DFT results

With PET-OMAD-S (machine-learned potential), we obtain for GaIn₂As₂Sb in P3m1, trigonal a volume of 28.4 Å³/atom.
With HSE06@PBE, we obtain for AlGa₂PAs₂ in Pm, monoclinic a theoretical widest gap near the Fermi level of 1.881 eV and a theoretical gap between filled and empty levels of 1.881 eV.
With r2SCAN+D4, we obtain for neutral antisite In on the Sb sublattice (site 4 of 6) in Al₃In₅P₂Sb₆ in Pm, monoclinic (32-atom supercell, referenced to the pure elements) (remark: doubtful: it includes the strain energy of another functional's geometry) a defect formation energy of 1.67 eV.
With DFT-PBEsol, we obtain for AlInCs₂Cl₆ in Fm3̄m, cubic a longitudinal speed of sound in a polycrystal of 3.200 km/s, a transverse speed of sound in a polycrystal of 1.612 km/s and an elastic Debye temperature of 173.8 K.
Experimentally, BN (P-6m2) has an optical gap of 6.04 eV (deep-UV cryogenic micro-photoluminescence of the exciton). Calculations on BN in P6̄m2, hexagonal with DFT-HSE06 yield a theoretical widest gap near the Fermi level of 5.653 eV and a theoretical gap between filled and empty levels of 5.653 eV.
Calculations on Bi₂MgO₆ in Pmn2₁, orthorhombic with DFT-PBEsol yield a shear modulus (Hill average) of 56.44 GPa, a Young's modulus (Hill average) of 140.6 GPa, a Poisson's ratio (Hill average) of 0.245, a longitudinal speed of sound in a polycrystal of 4.742 km/s, a transverse speed of sound in a polycrystal of 2.756 km/s and an elastic Debye temperature of 383.6 K.
With DFT-PBE, we obtain for the (100) face of monoclinic NbAlO₄ (17.5 Å thick) a mean distance to the nearest neighbour of 1.871 Å, a distance between the film's outermost nuclei of 16.09 Å and a shortest distance between two atoms of 1.784 Å.
Calculations on a neutral La vacancy in hexagonal La₂O₃ in P3̄m1, trigonal (supercell of 30 atoms) with DFT-PBEsol yield a mean outward shift of the defect site's first shell of neighbours of 0.330 Å and a largest shift of a host atom of 0.901 Å.